PET-MAD-S 1.6 (machine-learned potential) run on Ga2In2AsSb3 (Imm2), under an applied pressure of 0.5 GPa finished: volume = 26 Å³ per atom
MACE-MPA-0 (machine-learned potential) run on orthorhombic tridymite (SiO2) (C2221) finished: volume = 16 Å³ per atom [measured: volume = 15.08 Å³/atom (diffraction)]
DFT-PBE run on Cu2SnMoTe6 (copper tin molybdenum telluride) (R3) finished: density of states within about 0.2 eV of the Fermi level = 0.565 states/eV per atom
PBE+U run on Ta2Co2O6F (Fd-3m) finished: net magnetic moment = 0.5 μB per atom
DFT-PBEsol run on In3Ga2AlN6 (P3m1), +1% uniaxial strain along [0001] finished: volume = 13 Å³ per atom
DFT (r2SCAN) run on In6PAs5 (Cm), -4.5% biaxial strain parallel to (100), zero out-of-plane strain finished: energy relative to the unstrained cell = 52.08 meV/atom, mean in-plane stress, positive in tension = -7.317 GPa
PET-MAD-S 1.6 (machine-learned potential) run on SnWO5 (tin tungsten oxide) (I4mm) finished: volume = 18 Å³ per atom
DFT-PBEsol run on Li2ZrWO6 (lithium zirconium tungsten oxide) (R3) finished: lattice constant a = 5.158 Å, lattice constant c = 13.85 Å, density = 6.010 g/cm³, mean distance to the nearest neighbour = 1.946 Å
DFT-PBE run on Y2CuO4 (yttrium copper oxide) (I4/mmm), under an applied pressure of 8 GPa (remark: doubtful) finished: density of states within about 0.2 eV of the Fermi level = 0.098 states/eV per atom
DFT-PBEsol run on GeF2 (Pnma) finished: hole mass (harmonic mean over directions) = 2.855 m_e
DFT (r2SCAN) run on SnSiO4 (Pc), +2% uniaxial strain along [010] (remark: doubtful) finished: hole mass (harmonic mean over directions) = 5.183 m_e
revPBE run on MoAl intermetallic (Cmmm), same cell size and shape as TaAl finished: density of states within about 0.2 eV of the Fermi level = 0.886 states/eV per atom, mean Fermi velocity = 5.317 10⁵ m/s